DFT results

DFT-r2SCAN predicts that Pu3HfO7 [Cmcm] has a volume per atom of 14.2 Å3/atom.

DFT-r2SCAN predicts that B3Li6O9Yb [P21/c] has a volume per atom of 9.7 Å3/atom. In experiments on B3Li6O9Yb (P21/c), the volume is 9.71 Å³/atom (diffraction).